Computed values

| Crystal | Symmetry | Case | Method | Result | measured |
|---|---|---|---|---|---|
| VMoC2 | P-3m1 | - | PBEsol | volume 9.7 Å³ per atom | - |
| defect chalcopyrite Al2HgSe4 | I-4 | - | PET-MAD-S 1.6 (machine-learned potential) | elastic constant C44 31.70 GPa; Poisson's ratio (Hill average) 0.259; longitudinal speed of sound in a polycrystal 3.585 km/s; transverse speed of sound in a polycrystal 2.046 km/s; elastic Debye temperature 228.1 K | - |
| Zr3CN2 | I4/mmm | - | r²SCAN | volume 12.4 Å³ per atom | - |
| chalcopyrite InAgTe2 | - | - | HSE06@PBE | theoretical band gap 0.88 eV | band gap = 1.03 eV |
| SiSn | P-6m2 | +1.5% biaxial strain in the (0001) plane | r²SCAN | theoretical band gap 0.16 eV | - |
| Mo2Al3 | I4/mmm | - | PBE+SOC | density of states within about 0.2 eV of the Fermi level 0.546 states/eV per atom | - |
| epsilon-TiH2 | I4/mmm | - | AM05 | density of states within about 0.2 eV of the Fermi level 0.381 states/eV per atom | - |
| C15 V2Zr | Fd-3m | using the ZrMo2 cell parameters | PBEsol | mean distance to the nearest neighbour 2.816 Å; mean distance from the V site to its 6 nearest neighbours 2.662 Å | - |